Simulation summary

| crystal | symmetry | system | experiment | functional | remark | result |
|---|---|---|---|---|---|---|
| TiPtGa | P63/mmc | no spin | - | r²SCAN | - | bulk modulus B 178 GPa |
| Ba3CeS7 | Imm2 | - | - | r2SCAN+rVV10 | - | crystallographic density D_x 4.25 g/cc; formation energy ΔE_cp relative to the most competing phases 6 meV per atom; atomization energy per atom 4.93 eV atom⁻¹ |
| CrF3 | I4132 | - | - | r2SCAN+U+rVV10 | - | theoretical VBM–CBM gap 3.7 eV |
| ZrMn4Al8 | I4/mmm | - | - | r²SCAN | - | largest atomic magnetic moment 2.66 Bohr magnetons; saturation magnetisation μ_0M_s 0.58 T; magnitude of the spin polarization at the Fermi level 42 %; energy change from FM to the most stable non-FM ordering 10 meV per magnetic atom |
| LiTiCl3 | R3c | - | - | r2SCAN+U+rVV10 | - | crystallographic density D_x 2.64 g/cc |
| Sr(ClO4)2 | C2/m | - | Sr(ClO4)2 (Pbca): volume 14.79 Å³/atom (298 K, diffraction) | r²SCAN | - | average volume per atom 13 Å3/atom |
| Li3U4O12 | P312 | - | - | r²SCAN | - | average volume per atom 13 Å3/atom |
| K2RuO4 | C2/m | - | - | r²SCAN | - | crystallographic density D_x 3.24 g/cc; atomization energy per atom 4.25 eV atom⁻¹ |
| K2TeI6 | I4/m | - | - | r²SCAN | - | average volume per atom 43 Å3/atom |
| MnCl2 | P-1 | - | - | r2SCAN+U | - | largest atomic magnetic moment 4.52 Bohr magnetons; saturation magnetisation μ_0M_s 0.56 T; energy change from FM to the most stable non-FM ordering -14 meV per magnetic atom |
| MgCoGa2 | Cmcm | - | - | r²SCAN | - | ΔE_f -0.1 eV atom⁻¹ |
| Ba2SmNbO6 | Fm-3m | - | - | r2SCANh | - | average volume per atom 16 Å3/atom |
| NaLi3Cu2N2 | Pm | - | - | a learned potential, which relaxed it where DFT didn't | - | volume V from ML-potential-only geometry optimization 12.48 Å3/atom; E_form (relaxed and evaluated with an ML potential) -0.193 eV atom⁻¹; MLIP E_hull (MLIP-relaxed structure) 56 meV per atom |
| Ta3Co2SiC | Fd-3m | - | - | r²SCAN | the magnetic order is undecided | magnetic moment per atom 0.3 Bohr magnetons per atom |
| TlCaBr3 | Cmcm | - | - | GGA-PBE | - | crystallographic density D_x 4.70 g/cc; formation energy ΔE_cp relative to the most competing phases -5 meV per atom; atomization energy per atom 3.21 eV atom⁻¹ |
| LaBi2O4I | P4mm | - | - | r2SCAN+rVV10 | - | magnetic moment per atom 0.0 Bohr magnetons per atom |
| AgHg4O4F | C2/c | - | - | r2SCAN+rVV10 | - | crystallographic density D_x 10.54 g/cc; formation energy ΔE_cp relative to the most competing phases 4 meV per atom; atomization energy per atom 2.44 eV atom⁻¹ |
| ZnGa2SnAs4 | I-42m | - | - | r²SCAN | - | ΔE_f -0.4 eV atom⁻¹ |
| Lu2TeO6 | P212121 | - | - | r²SCAN | - | average volume per atom 13 Å3/atom |
| U2Be | P6/mmm | - | - | r²SCAN | - | crystallographic density D_x 17.02 g/cc; atomization energy per atom 4.94 eV atom⁻¹; D(E_F) 0.38 per eV per atom |
| PdCr2O4 | P-1 | - | - | r²SCAN | - | magnetic moment per atom 0.0 Bohr magnetons per atom |
| K2ThO3 | Immm | - | K2ThO3 (monoclinic, Li2TiO3 type, C2/c): density 5.4 g/cm³ (experimental density) | GGA-PBE | - | crystallographic density D_x 5.37 g/cc; formation energy ΔE_cp relative to the most competing phases 78 meV per atom; atomization energy per atom 5.41 eV atom⁻¹ |
| LaCoSi3 | I4mm | - | - | r²SCAN | - | average volume per atom 17 Å3/atom |
| Ba3Sm4O9 | R3 | - | - | r²SCAN | - | average volume per atom 18 Å3/atom |